Computed values

| Crystal | Space group | System | Method | Computed bandgap [eV] | observed |
|---|---|---|---|---|---|
| monoclinic AsPS4 | Cc | - | HSE | 3.51 | - |
| tetragonal Ag2SrSiS4 | I-42m | - | GGA-PBE | 0.66 | band gap = 2.08 eV (tetragonal Ag2BaGeS4 type, powder, diffuse reflectance) |
| tetragonal AuInTe2 | P-42m | - | r2SCAN+rVV10 | 0.30 | - |
| trigonal YbBe2P2 | P-3m1 | spin polarisation off | r²SCAN | 0.00 | - |
| triclinic NaGd2F7 | P-1 | - | GGA-PBE | 4.32 | - |
| hexagonal Y3Co8Sn4 | P63mc | - | r²SCAN | 0.00 | - |
| orthorhombic K2NaAlP2 | Ibam | - | r2SCANh | 2.57 | - |
| tetragonal TaVW | I4mm | - | r²SCAN | 0.00 | - |
| K3NaS2 | Ibam | - | HSEsol | 3.30 | - |
| YSc5Al2 | Amm2 | - | GGA-PBE | 0.00 | - |
| B2 TiRu | - | - | GGA-PBE | 0.00 | band gap = 0 eV (B2, a metal, no gap) |
| GaSe6Br3 | C2/m | - | r2SCAN+D4 | 1.88 | - |